First-principles data

BaSrW2O8 in I-4 was studied in GGA-PBEsol, where its formation energy equals -2.7 eV per atom. Au2CdGeS4 in Pmn21, no. 31 was studied in r²SCAN, where its theoretical smallest direct gap equals 1.656 eV. Within HISS, MgPd5Ga2 in I4/mmm, no. 139 is found to have a volume of 15 Å³ per atom. Within GW (G₀W₀@r²SCAN), InGa6As7 in R3m, no. 160 (-0.8% (0001) biaxial strain) is found to have a theoretical band gap of 1.2 eV. Ti2AlN in P63/mmc, no. 194 (+0.75% (11-20) biaxial strain) was studied in r²SCAN, where its density of states within about 0.2 eV of the Fermi level equals 0.459 states/eV per atom, its energy relative to the unstrained cell equals 1.647 meV/atom and its mean in-plane stress, positive in tension equals 2.758 GPa. Sc2GeTe in P3m1 was studied in r²SCAN, where its density of states within about 0.2 eV of the Fermi level equals 0.454 states/eV per atom. ordered ZrPtS3Te0.5Se0.5 in P1, no. 1 was studied in HSE06+D3(BJ) (remark: doubtful: it includes the strain energy of another functional's geometry), where its formation energy equals -1.1 eV per atom. Within r²SCAN, LaMn2Si2N in Cmmm, no. 65 (uniaxially strained by +1% along [100]) is found to have a density of states within about 0.4 eV of the Fermi level of 0.445 states/eV per atom and a largest spin moment on one atom of 2.690 μB. Within PET-MAD-S 1.6 (machine-learned potential), Zn2CdPb4STe6 in Cm is found to have a shear modulus (Hill average) of 9.32 GPa, a Young's modulus (Hill average) of 24.60 GPa, a Poisson's ratio (Hill average) of 0.319, a longitudinal speed of sound in a polycrystal of 2.299 km/s, a transverse speed of sound in a polycrystal of 1.184 km/s and an elastic Debye temperature of 122.7 K. trigonal Se in P3221 was studied in HSE06@PBE, where its theoretical smallest direct gap equals 1.692 eV. Experiment gives it a smallest direct gap of 1.95 eV (at an unstated temperature). Within GGA-PBEsol, LaAsO3 in R3m, no. 160 is found to have a shear modulus (Hill average) of 12.49 GPa, a Young's modulus (Hill average) of 34.70 GPa, an elastic constant C11 of 124.7 GPa, an elastic constant C12 of 93.82 GPa and an elastic constant C13 of 42.71 GPa. Within HSE, Ti2Fe2Ir2SnAl in P-4m2, no. 115 (-3% strain along [110], no Poisson relaxation) is found to have a density of states within about 0.2 eV of the Fermi level of 0.111 states/eV per atom, a spin polarisation near the Fermi level of 94.17 %, a largest spin moment on one atom of 1.031 μB, an energy relative to the unstrained cell of 15.48 meV/atom and a uniaxial stress, positive in tension of -12.31 GPa. PdAuAg2Ga6 in P2, no. 3 was studied in SCAN, where its density of states within about 0.2 eV of the Fermi level equals 0.310 states/eV per atom. ordered Cd0.25Hg0.5Zn0.25S in P1, no. 1 was studied in GGA-PBEsol, where its formation energy equals -0.4 eV per atom. Na2BeGeAs2 in P3m1, no. 156 was studied in AK13 (remark: doubtful), where its hole mass (harmonic mean over directions) equals 1.178 m_e. ordered Rb2Te0.5S0.5Se2 in Cm, no. 8 was studied in HSE, where its theoretical smallest direct gap equals 1.820 eV.